Calculated properties

MgNiPtIn (space group P4/mmm) by DFT-PBEsol → cell volume per atom 15 Å^3/atom
Ta5Ga3 (space group I4/mcm), -0.8% biaxial strain in the (110) plane by PET-MAD-S 1.6 (machine-learned potential) → cell volume per atom 16 Å^3/atom
CsRbPtCl4Br2 (space group I-4m2) by DFT-HSE06 → cell volume per atom 32 Å^3/atom
SmSF (space group P4/nmm), at 12 GPa by DFT-r2SCAN → cell volume per atom 16 Å^3/atom; vs experimental value: SmSF (P4/nmm) at ambient pressure: volume 17.29 Å³/atom (diffraction)
TaNbMo12 (space group R-3), -0.75% biaxial strain in the (0001) plane by DFT-PBEsol → cell volume per atom 15 Å^3/atom
tetragonal LiBaAgHfS₄ (space group P-42c) by DFT-r2SCAN → cell volume per atom 24 Å^3/atom
β-GaSe, uniaxial strain ε = -1% along [11-20] by MACE-MPA-0+D3(BJ) (machine-learned potential) → cell volume per atom 25 Å^3/atom; vs experimental value: unstrained GaSe (P63/mmc): volume 24.24 Å³/atom (diffraction)
tetragonal Ca₆Mg₂CN (space group P4/mmm), under 0.5 GPa by CHGNet 0.3.0 (machine-learned potential) → cell volume per atom 26 Å^3/atom
monoclinic Mo₅Cu (space group C2/m) by DFT-PBEsol → cell volume per atom 15 Å^3/atom
triclinic PPbF₇ (space group P-1) by optPBE-vdW → cell volume per atom 13 Å^3/atom
tetragonal YRh₂B₂C (space group I4/mmm), under 5 GPa by DFT-r2SCAN → cell volume per atom 12 Å^3/atom
Pt2Cu3Au3 (space group Pm), Pm order with 33% unlike pairs by EAM (force field) → cell volume per atom 15 Å^3/atom